With PBEsol, we obtain for YScAuGa [P-43m] (-0.8% biaxial strain in the (001) plane) a calculated bandgap energy of 0.00 eV.
With GLLB-SC, we obtain for TiGeSi2N4O2 [P1] (+2% uniaxial strain along [010]) (remark: doubtful) an effective mass of electrons of 1.63 m₀.
Calculations on rock-salt InN with PBE yield an atomic volume of 13.1 Å^3/atom. When InN (P63mc) is measured, the volume is 15.39 Å³/atom (diffraction).
With PBEsol, we obtain for the hafnium titanium oxide HfTi3O8 [P-4m2] (remark: without LO-TO splitting) a highest-frequency Γ mode without LO–TO splitting of 731 cm-1.
Calculations on Rb2Fe2Nb4O13 [C2/m] with PBE+U yield a unit cell dimension a of 16.82 Å, a lattice constant b of 3.973 Å, a unit cell dimension c of 9.637 Å and an interaxial angle β in the conventional cell of 100.6 deg.
Calculations on the thallium copper zirconium nitride TlCuZrN2 [P-4m2] (on the lattice of TlCuTiN2) with PBEsol yield an average nearest-neighbor distance of 2.209 Å and a mean Zr-site bond distance (CN = 4) of 2.075 Å.
With revTPSS, we obtain for PdAuSb8 [C222] (remark: doubtful) a D(E) averaged from about 0.2 eV below to about 0.2 eV above EF of 0.532 states/eV per atom.
Calculations on the iron titanium oxide Fe2Ti2O7 [C2/m] with PBE+U yield a unit cell dimension a of 6.280 Å, a lattice constant b of 8.704 Å, a unit cell dimension c of 5.178 Å and an interaxial angle β in the conventional cell of 100.8 deg.